- monoclinic ordered BaSi0.5Ge0.5O3 (P21, No. 4): DFT-PBEsol m_e* 0.43 m_e
- rhombohedral ordered Cd0.2Zn0.8Se (R3m, No. 160), (0001) biaxial strain, ε_∥ = -2.25%, ε_⊥ = 0: DFT-r2SCAN calculated band gap 1.45 eV [expt.: Cd0.2Zn0.8Se (alloy, zincblende, F-43m): band gap 2.37 eV (film, 300 K, spectroscopic ellipsometry)]